DFT results

[HSE06] K2PbO3 (space group Cmcm): theoretical band gap = 2.6 eV
[MACE-MPA-0 (machine-learned potential)] LaMnGa2 (space group P4/mmm), +2.4% equibiaxial strain in (001), other strain components zero: strain energy per atom = 9.532 meV/atom, average in-plane stress (tensile positive) = 2.962 GPa
[optB88-vdW] Sc2InGaSe6 (space group P-3m1): cell volume per atom = 27 A^3/atom
[LDA] 2H-VSe2, same cell size and shape as TaSe2 (remark: doubtful): density of states N(E) averaged over approximately E_F ± 0.2 eV = 0.580 states/eV per atom, spin polarisation of the electronic states near the Fermi level = -36.34 %
[PBEsol] SrGeS3 (space group R3m): enthalpy of formation = -0.6 eV per atom
[SevenNet-l3i5 (machine-learned potential)] Fe3CoPt3Ni5 (space group Pmm2) (remark: without LO-TO splitting): top zone-centre optical mode = 268 cm⁻¹
[PBE] Al4PAs3 (space group I-42m): directional harmonic mean hole mass ⟨1/m_h*⟩⁻¹ = 0.257 m₀, G_Hill = 41.53 GPa, E_VRH = 104.3 GPa, C11 = 109.0 GPa, C12 = 51.93 GPa
[CHGNet 0.3.0 (machine-learned potential)] LaNd3Zr4O14 (space group R-3m), biaxially strained by -1.5% in the (11-20) plane: cell volume per atom = 14 A^3/atom
[PBEsol] ZrBr2, free-standing 2D crystal: EA = 3.7 eV
[PBEsol] Pb2HfSnO6 (space group Amm2): electron band mass = 0.32 m₀
[PBEsol] YLuSi2O7 (space group C2), at 4.5 GPa: cell volume per atom = 12 A^3/atom
[PBE] W2MoSnS8 (space group P-6m2): density of states N(E) averaged over approximately E_F ± 0.4 eV = 0.087 states/eV per atom
[GW (G0W0 from PBE)] ZnSe: theoretical band gap = 2.3 eV; vs measured: band gap 2.7 eV (p-type)
[PET-OMat-S (machine-learned potential)] Cu2FeSSe2 (space group P3m1): enthalpy of formation = -0.1 eV per atom
[HSE06@PBE] γ-Zn3P2O8, uniaxially strained by +2% along [010]: theoretical band gap = 5.7 eV
[PBE+U] YFe4Co3O12 (space group Im-3): magnetic moment = 0.2 μ_B/atom
[MS2] In2GaAlP4 (space group P3m1) (remark: doubtful: it includes the strain energy of another functional's geometry): enthalpy of formation = -0.4 eV per atom
[PBE] Cr3SnN (space group R-3m), biaxially strained by -1% in the (11-20) plane: theoretical band gap = 0.0 eV
[SevenNet-l3i5 (machine-learned potential)] Cu2As2O7 (space group C2), biaxially strained by -2% in the (100) plane (remark: not the ground state): cell volume per atom = 13 A^3/atom; vs measured: unstrained Cu2As2O7 (C2/c): volume 12.40 Å³/atom (293 K, diffraction)
[PBE] RuCuAl2 (space group Amm2): density of states N(E) averaged over approximately E_F ± 0.4 eV = 0.330 states/eV per atom
[SevenNet-0 (machine-learned potential)] TiSiC2 (space group P3m1) (remark: without LO-TO splitting): top zone-centre optical mode = 807 cm⁻¹
[HSE06] ZrSSe, free-standing 2D crystal (remark: doubtful): ionisation energy = 6.3 eV
[PBE+D3(BJ)] ZrHf2S4Se2 (space group P3m1): directional harmonic mean hole mass ⟨1/m_h*⟩⁻¹ = 0.305 m₀
[PBEsol] WMo2S6, free-standing 2D crystal: unit cell dimension a = 3.142 angstrom, cell length b = 16.33 angstrom, mean nearest-neighbour (NN) spacing = 2.392 angstrom, z_max − z_min of the atomic positions = 3.127 angstrom, shortest Mo nearest-neighbour distance = 2.390 angstrom, d_max from Mo to its first coordination shell = 2.400 angstrom
[r2SCAN+D3(BJ)] TaWSn2S8 (space group Pmm2): density of states N(E) averaged over approximately E_F ± 0.4 eV = 0.295 states/eV per atom
[LDA] Sb8Se6Te5S, free-standing 2D crystal: directional harmonic mean hole mass ⟨1/m_h*⟩⁻¹ = 0.249 m₀
[PBE] Li3NiC4 (space group Immm), same cell size and shape as Sc3NiC4: density of states N(E) averaged over approximately E_F ± 0.2 eV = 0.127 states/eV per atom
[PBEsol] YAgOSe (space group I4_1md): enthalpy of formation = -1.5 eV per atom
[r2SCAN] Au2P3 (space group C2/m), +4.5% uniaxial strain along [001], other dimensions held: strain energy per atom = 14.74 meV/atom, longitudinal stress in uniaxial tension (+) or compression (−) = 5.363 GPa
[PBEsol] LuCuNBr (space group P3m1), same cell size and shape as LuCuNI: mean nearest-neighbour (NN) spacing = 2.169 angstrom
[r2SCAN+rVV10] ThRu2Ge2 (space group I4/mmm): density of states N(E) averaged over approximately E_F ± 0.2 eV = 0.436 states/eV per atom
[AM05] Li3SbS4 (space group I-43m): cell volume per atom = 20 A^3/atom